First-principles data

formula  space group  case  measured  functional  remark  result
tetragonal CsCuSnN2  P-4m2, #115  -  -  PBEsol  -  theoretical density 5.823 g/cm³; ⟨d_NN⟩ 2.345 Å; a-axis lattice constant 3.761 Å; c-axis lattice parameter 6.917 Å; average distance from the Cu site to its 4 nearest neighbors 2.177 Å
wurtzite BP  P63mc, #186  -  BP (F-43m): volume 11.68 Å³/atom (diffraction)  PET-MAD-S 1.6 (machine-learned potential)  -  V/N 11.7 Å³/atom
monoclinic SnGeSb4Te8  C2/m, #12  -  -  MACE-MPA-0 (machine-learned potential)  -  V/N 31.2 Å³/atom
Cs2ZrCl3I3  R3m  -  -  PET-OMat-S (machine-learned potential)  -  V/N 43.2 Å³/atom
defect chalcopyrite ZnIn2Te4  -  +1% (001) biaxial strain  -  LDA  -  V/N 32.0 Å³/atom
monoclinic TiAl  P2/m, #10  strained +1.5% in shear between [001] and [010]  -  PBEsol  -  D(E) averaged from about 0.2 eV below to about 0.2 eV above E_F 0.710 states/eV per atom; energy difference ΔE with respect to the unstrained lattice 1.085 meV atom⁻¹; shear stress component 1.442 GPa
cubic perovskite NaTaO3  -  +2% (001) biaxial strain  unstrained NaTaO3 (orthorhombic, Pnma): band gap 4.1 eV (direct)  GW (G0W0@PBE)  -  theoretical smallest valence-to-conduction band gap at the same k-point 4.243 eV
tetragonal Zn4GeSi3N8  P-4, #81  -  -  vdW-DF-C09  -  electron effective mass m* 0.29 m_0
rock-salt ScN  Fm-3m  -  -  PBE  -  Hill-averaged shear modulus G_H 156.7 GPa; Young's modulus E in the Hill approximation 372.7 GPa; C11 389.4 GPa; C12 104.9 GPa; C44 167.2 GPa; Poisson's ratio (Hill) 0.189
SrZrPd4Ga4  P4mm  -  -  r2SCAN  doubtful: it includes the strain energy of another functional's geometry  enthalpy of formation -0.66 eV/atom
simple cubic Sb  -  -  a = 3.16 Å (diffraction); Sb (trigonal, R-3m): density 6.62 g/cm³ (293 K)  PBEsol  -  a-axis lattice constant 3.063 Å; theoretical density 7.038 g/cm³; ⟨d_NN⟩ 3.063 Å
monoclinic ordered Ge2.5Sn0.5N4  Pm, #6  -  -  PBEsol  -  V/N 13.1 Å³/atom
Ga3AlP4  R3m  +1.2% biaxial strain in the (0001) plane  -  SevenNet-0 (machine-learned potential)  -  V/N 21.2 Å³/atom
tetragonal HfVN2  P4/mmm, #123  in the ferromagnetic phase  -  r²SCAN+rVV10  -  theoretical E_g 0.00 eV
monoclinic ordered Ge0.5Si0.5O2  Pc, #7  -  -  PBE  -  directionally averaged hole effective mass (harmonic mean) 2.573 m_0
anti-Ruddlesden–Popper Ba4As2O  I4/mmm, #139  -  -  MACE-MPA-0 (machine-learned potential)  -  V/N 33.7 Å³/atom
GaAs  -  -  shear modulus 46.6 GPa, Young's modulus 116 GPa, C11 118.8 GPa (single crystal, 300 K), C12 53.8 GPa (cubic, single crystal), C44 59.4 GPa (at room temperature, on a single crystal), Poisson's ratio 0.24  MACE-MPA-0 (machine-learned potential)  -  Hill-averaged shear modulus G_H 33.22 GPa; Young's modulus E in the Hill approximation 85.08 GPa; C11 92.01 GPa; C12 50.92 GPa; C44 45.84 GPa; Poisson's ratio (Hill) 0.281
rhombohedral Au2CuSn3  R-3c, #167  under 3 GPa pressure  -  RPBE  -  theoretical E_g 0.00 eV
Ta2NbMoC4  C2/m  -  -  PBEsol  -  d_min(Mo–first shell) 2.210 Å; distance from Mo to its farthest first-shell neighbor 2.221 Å
orthorhombic La2CrCo2Ga5  Ibam, #72  -  -  PBE  -  maximum local spin moment 3.100 μ_B
orthorhombic TiTaSiGe  Pmm2, #25  -  -  r2SCAN  -  V/N 15.8 Å³/atom
Cr3V2O8  P21  -  -  PBE+U  -  V/N 11.4 Å³/atom
orthorhombic W2GeSiO8  Cmmm, #65  -  -  MACE-MPA-0 (machine-learned potential)  -  V/N 10.5 Å³/atom
MoPt2Si3  Pmc21  -2.25% uniaxial strain along [001], other dimensions held  -  PBE  -  D(E) averaged from about 0.4 eV below to about 0.4 eV above E_F 0.214 states/eV per atom; energy difference ΔE with respect to the unstrained lattice 8.914 meV atom⁻¹; applied uniaxial stress (σ > 0 for tension) -8.697 GPa
Ag2Al2SeS3  C2  +1.5% biaxial strain in the (001) plane  -  LDA  doubtful: it includes the strain energy of another functional's geometry  energy difference ΔE with respect to the unstrained lattice 3.711 meV atom⁻¹
orthorhombic PtNiSi2  Pmc21, #26  -0.8% (100) biaxial strain  -  PET-OMat-S (machine-learned potential)  -  V/N 13.6 Å³/atom
rhombohedral ordered Sb2Se0.5Te2.5  R-3m, #166  -  -  MACE-MPA-0 (machine-learned potential)  doubtful: it includes the strain energy of another functional's geometry  enthalpy of formation -0.18 eV/atom
Li3Cd  Fm-3m  -  -  PBEsol  doubtful  ⟨d_NN⟩ 2.843 Å; a-axis lattice constant 6.565 Å; average distance from the Cd site to its 8 nearest neighbors 2.843 Å
PtPdSnSi  Pmc21  -1.5% biaxial strain in the (010) plane, other dimensions held  -  PET-OMat-S (machine-learned potential)  -  energy difference ΔE with respect to the unstrained lattice 6.798 meV atom⁻¹; mean in-plane stress σ_∥ (positive = tensile) -4.145 GPa
monoclinic Ru2Pt  C2/c, #15  -  -  PET-MAD-S 1.6 (machine-learned potential)  -  V/N 14.0 Å³/atom
TaMo  R-3m  +4.5% biaxial strain in the (0001) plane  -  r2SCAN  -  V/N 17.6 Å³/atom
ScTaO4  I-4m2  -  -  SevenNet-l3i5 (machine-learned potential)  -  Hill-averaged shear modulus G_H 51.15 GPa; Young's modulus E in the Hill approximation 139.7 GPa; C11 363.4 GPa; C12 100.2 GPa; C13 124.3 GPa; C33 194.7 GPa